Calculations on VTe2 (vanadium ditelluride) (space group No. 160) with r²SCAN+D3(BJ) yield a magnetization M of 0.3 μ_B/atom.
Calculations on C2N4Si (space group No. 224) (+1.2% equibiaxial strain in (111)) with r²SCAN+rVV10 yield a calculated E_g of 4.8 eV.
Calculations on Al3Fe2Ga (space group No. 227) with HISS yield an average DOS within approximately ±0.4 eV of the Fermi level of 0.274 states/eV per atom.
Calculations on Br (space group Cmce) with vdW-DF-cx yield a volume of 29 A^3/atom. Experiment gives it a volume of 32.57 Å³/atom (123 K, diffraction).
With r²SCAN+D3(BJ), we obtain for NbS4Ta (space group No. 1) an average DOS within approximately ±0.4 eV of the Fermi level of 0.596 states/eV per atom and an energy per atom referenced to the Pm atomic arrangement of 0.197 meV atom⁻¹.
Calculations on Al4AsNP2 (space group No. 25) with DFT (PBEsol) yield a lowest Γ-point phonon frequency excluding acoustic modes (imaginary reported as negative) of 88.19 cm^-1.
Calculations on Cr2InNaO8 (space group No. 12) with B3PW91 yield a calculated E_g^dir of 4.257 eV.
Calculations on Ni2RhTa (space group No. 123) with r²SCAN+rVV10 yield an average DOS within approximately ±0.2 eV of the Fermi level of 0.235 states/eV per atom and an average band velocity magnitude at E_F of 3.209 10⁵ m/s.